| crystal | symmetry | case | method | result | experiment |
|---|---|---|---|---|---|
| cubic AuAlGa | No. 216 | - | LDA (VWN) | density of states within about 0.2 eV of the Fermi energy 0.295 states/eV per atom; ⟨vF⟩ 11.37 10⁵ m/s | - |
| Sr2MgReO6 | Fm-3m | - | r2SCAN | bulk modulus B0 147 GPa | - |
| ZB indium(III) arsenide | - | +2.25% isotropic strain within the (110) plane | PBE | energy difference ΔE with respect to the unstrained lattice 8.113 meV per atom; avg. in-plane stress (+ = tension) 2.109 GPa | - |
| monoclinic GeSi₃O₈ | No. 5 | - | mBJ | directional harmonic mean hole mass ⟨1/mh*⟩⁻¹ 3.284 m_e | - |
| hexagonal ZrTi₂ | No. 191 | +1.5% isotropic strain within the (0001) plane | EAM (force field) | energy difference ΔE with respect to the unstrained lattice 6.139 meV per atom; avg. in-plane stress (+ = tension) 3.266 GPa | - |
| ErTaP2Cl2 | R-3m | at 6 GPa | PBE | net magnetization 0.44 μ_B/atom | - |
| monoclinic Tl₃AlGa₂S₃Se₃ | No. 8 | - | r2SCAN+D3(BJ) | formation energy from the elements -0.50 eV per atom | - |
| PbSb2O6-type strontium metaantimonate | No. 162 | -3% uniaxial deformation along [0001] | PET-OMat-S (machine-learned potential) | atomic volume 14.7 Å^3/atom | unstrained SrSb2O6 (P-31m): volume = 14.35 Å³/atom (294 K, diffraction) |